First-principles data

Crystal  Space group  System  Theory  Remark  Result  lab value
bismuth monotelluride (BiTe)  Fm-3m, cubic  -  PET-OMAD-S (machine-learned potential)  -  mean atomic volume 33 Å³ per atom  volume = 33.85 Å³/atom (diffraction)
ZrTa3Si2  Fmm2, orthorhombic  -  r2SCAN  -  formation enthalpy -0.6 eV per atom  -
VB2  R-3m  -1.6% uniaxial strain along [0001]  r2SCAN  -  mean atomic volume 8 Å³ per atom  unstrained VB2 (P6/mmm): volume = 7.82 Å³/atom (diffraction)
CGe2Pb3Si2  Cm  -  PET-MAD-S 1.6 (machine-learned potential)  -  mean atomic volume 25 Å³ per atom  -
K2MgSnS4  I-42m, tetragonal  -  MACE-MPA-0 (machine-learned potential)  -  formation enthalpy -1.0 eV per atom  -
Ti4InAlC2  P-6m2  -  r2SCAN  -  bulk resistivity at room temperature 12 micro-ohm cm  -
lithium iodide (LiI)  P-3m1, trigonal  -0.5% [1-100] uniaxial strain  rVV10  -  lowest q = 0 optical phonon frequency ν_opt (minus sign if imaginary) 45.43 cm^-1  -
half-Heusler NbIrGe  F-43m  -  PBEsol  -  compression modulus 208 GPa  -
Ag2GeTe2S  Cmc21, orthorhombic  -  LDA  doubtful: it includes the strain energy of another functional's geometry  formation enthalpy 0.0 eV per atom  -
Ge2TeSe4S2  C2, monoclinic  -1% [010] uniaxial strain  r²SCAN+rVV10  -  N(E) within ~0.2 eV of E_F 0.084 states/eV per atom; strain energy 0.683 meV per atom; uniaxial stress (+ tensile, − compressive) -0.888 GPa  -
TlCuTe  P4/nmm  -  r²SCAN+rVV10  -  mean atomic volume 26 Å³ per atom  -
Cs2MgI3Cl  Immm, orthorhombic  -  HSE06  -  calculated minimum direct band gap 4.237 eV  -
C7Si  R3m  -  r²SCAN+SOC  -  formation enthalpy 0.3 eV per atom  -
LaCo2Ga2B  P4/mmm, tetragonal  -  HSE06  -  N(E) within ~0.2 eV of E_F 0.269 states/eV per atom; spin polarisation near the Fermi level 61.97 %; arithmetic mean of the Voigt and Reuss shear moduli 82.56 GPa; modulus of elasticity (Hill average) 200.1 GPa; elastic modulus C11 247.3 GPa; elastic modulus C12 65.09 GPa  -
Ba2MgIn3  Cm, monoclinic  1 GPa  HSE06  -  calculated band gap E_g 0.0 eV  -
Cu2ZnSiS2Se2  Fmm2, orthorhombic  -  MACE-MPA-0 (machine-learned potential)  -  mean atomic volume 20 Å³ per atom  -
K2CdSiSe4  I-42m  on the lattice of Ag2CdSiSe4  PBEsol  without LO-TO splitting  highest Γ-point phonon frequency 477 cm^-1  -
K3BrCl2F6  C2/m, monoclinic  -  r2SCAN  doubtful  hole effective mass m_h* harmonically averaged over directions 3.718 m0  -
WSSe  P-6m2, hexagonal  +2.4% shear deformation between [1-100] and [0001]  LDA  -  calculated minimum direct band gap 0.965 eV  WSSe (alloy, P63/mmc): optical gap = 1.77 eV (1 layer, micro-photoluminescence peak)
BaP2B2O7  R-3m, rhombohedral  -  r2SCAN  -  mean atomic volume 12 Å³ per atom  -
La2Pd3  Immm  -  MACE-MPA-0 (machine-learned potential)  -  formation enthalpy -0.8 eV per atom  -
Hg3SeTe2  P63mc  -  PET-MAD-S 1.6 (machine-learned potential)  -  mean atomic volume 34 Å³ per atom  -
Mn5Mo  C2/m, monoclinic  -  r2SCAN  doubtful  N(E) within ~0.2 eV of E_F 0.630 states/eV per atom; spin polarisation near the Fermi level -7.68 %; maximum atom-resolved spin moment 3.550 μ_B  -
cadmium germanium nitride (CdGeN2)  R-3m, rhombohedral  -  PET-OMat-S (machine-learned potential)  -  formation enthalpy 0.7 eV per atom  -
MoPt2-type VNi2  -  under biaxial strain of +1.6% in the (010) plane, other dimensions fixed  MEAM (force field)  doubtful: it relaxed to a cell whose proportions differ from the given one's by over 8%; without LO-TO splitting  highest Γ-point phonon frequency 361 cm^-1  -
full-Heusler MnCo2Sb  -  -  PBEsol  -  lowest q = 0 optical phonon frequency ν_opt (minus sign if imaginary) 198.5 cm^-1  -
NaLi2MoF6  R-3  -3% uniaxial strain along [0001]  MACE-MPA-0 (machine-learned potential)  -  mean atomic volume 13 Å³ per atom  -
Co2Ni2GePb  P4mm, tetragonal  -  r2SCAN  -  N(E) within ~0.2 eV of E_F 0.607 states/eV per atom; spin polarisation near the Fermi level -34.49 %; maximum atom-resolved spin moment 1.671 μ_B  -
Mn3Pt  Pm-3m, cubic  -  HSE06  -  net spin moment 2.9 μ_B/atom  -
AuAgCl6  R-3, rhombohedral  -1.5% (0001) biaxial strain  LDA  -  mean atomic volume 21 Å³ per atom  -
ScInS2  P63/mmc, hexagonal  -3% (0001) biaxial strain  HSE06  -  calculated minimum direct band gap 2.138 eV; strain energy 14.75 meV per atom; mean biaxial stress (tension positive) -3.662 GPa  -
KMg4SbBi2  P4/mmm, tetragonal  +2.4% [001] uniaxial strain  PET-OMAD-S (machine-learned potential)  -  lowest q = 0 optical phonon frequency ν_opt (minus sign if imaginary) 42.09 cm^-1  -